Calculated properties

1. Li2PbI4 (C2/m, no. 12): PET-MAD-S 1.6 (machine-learned potential) average volume per atom 38.1 Å³ per atom
2. Cs2ThI4Br2 (C2/m): PET-OMat-S (machine-learned potential) highest Γ-point phonon frequency of the simulation cell 184.3 cm^-1, ΔH_mix relative to Cs2ThI6 (P-3m1) and Cs2ThBr6 (P-3m1) -1.016 meV per atom
3. InGaSSe (R3m, no. 160), (0001) in-plane biaxial strain of -3%, no out-of-plane cell relaxation: rev-vdW-DF2 calculated band gap Eg 0.84 eV
4. Ag3Sb (Pmmn, no. 59): PBEsol average volume per atom 18.6 Å³ per atom; vs measured: volume = 19.03 Å³/atom (diffraction)
5. Ca4CuZn (P4/mmm, no. 123): PET-OMat-S (machine-learned potential) elastic stiffness constant C44 16.44 GPa, Poisson's ratio (Hill) 0.248, vL (polycrystal) 4.084 km s⁻¹, transverse elastic wave velocity in the polycrystal 2.363 km s⁻¹, Debye temperature (elastic) 252.9 K
6. LiTlC (F-43m, no. 216): PBEsol incompressibility 82 GPa
7. Al6As5Sb (C222, no. 21): PBEsol vL (polycrystal) 5.562 km s⁻¹, transverse elastic wave velocity in the polycrystal 3.120 km s⁻¹, Debye temperature (elastic) 358.8 K
8. Ti2TaIr (P4_2/mmc, no. 131): PET-MAD-S 1.6 (machine-learned potential) (remark: without LO-TO splitting) ω_max(Γ) 302 cm^-1
9. CsKSb2SSe3 (P1, no. 1): DD-PBE0 calculated band gap Eg 2.70 eV
10. Heusler ScPd2Sn: HSE03 DOS near EF (about ±0.2 eV) 0.381 states/eV per atom, Fermi-surface average of vF 6.302 10⁵ m/s
11. Sn2SiS2Se4 (P3m1, no. 156): HSE06+D3 lattice parameter along the a axis 3.633 angstrom, cell length c 18.74 angstrom, ρ 5.004 g cm⁻³, ⟨dNN⟩ 2.563 angstrom, minimum first-shell coordination distance d_min of S 2.425 angstrom, maximum first-shell S–neighbour separation r_max 2.559 angstrom
12. V2Cu5Pd (C222, no. 21): r²SCAN (remark: not the ground state) DOS near EF (about ±0.4 eV) 0.658 states/eV per atom, spin polarization near the Fermi level 38.40 %, highest Γ-point phonon frequency of the simulation cell 271.0 cm^-1, max. atomic spin moment ms 1.851 μB